Simulation summary

Ge1 Si1 [I-4m2, No. 119]
functional: DFT-PBEsol
near-Fermi-level density of states (DOS, window half-width ≈ 0.2 eV): 0.363 states/eV per atom
average Fermi velocity: 13.40 10⁵ m/s

Ga1 In3 P4 [Pmm2, No. 25], (001) plane strained biaxially by +1.5%
functional: DFT-PBEsol
calculated direct gap Eg,dir: 0.640 eV
expt.: In0.75Ga0.25P (P63mc): band gap = 1.6 eV (nanostructure, 10 K, photoluminescence assigned to band-to-band emission)

Co4N [Pm-3m]
functional: DFT-PBEsol
magnetic moment per atom: 1.26 Bohr magnetons per atom

Al1 Ga2 In1 O6 [R3, No. 146]
functional: DFT-PBE
Hill-averaged shear modulus GH: 82.85 GPa
isotropic Young's modulus in the Voigt–Reuss–Hill (VRH) scheme: 216.6 GPa
elastic tensor component C11: 335.1 GPa
elastic tensor component C12: 152.7 GPa
elastic tensor component C13: 106.1 GPa